Calculated properties

* BaNbO2N (space group Pmc21): r2SCANh cell volume per atom 14.4 Å³/atom
* ferroelectric RbH₂PO₄: r2SCAN cell volume per atom 13.3 Å³/atom; vs measured: volume = 13.04 Å³/atom (diffraction)
* bixbyite Gd₂O₃: r2SCAN cell volume per atom 15.8 Å³/atom; vs measured: volume = 15.80 Å³/atom (293 K, diffraction)
* Mn4PbSb3 (space group P63/mmc): r2SCAN cell volume per atom 22.0 Å³/atom
* AgSnSe₂ (space group R3̄m, rhombohedral): r2SCAN+rVV10 cell volume per atom 22.7 Å³/atom
* NaPbSb (space group P6₃mc, hexagonal): r2SCAN cell volume per atom 32.5 Å³/atom
* Pr₄Mn₃GeO₁₂ (space group P2₁, monoclinic): r2SCAN+U cell volume per atom 12.2 Å³/atom
* Al₂Se₃ (space group Cc, monoclinic): HSEsol cell volume per atom 24.4 Å³/atom; vs measured: volume = 24.63 Å³/atom (diffraction)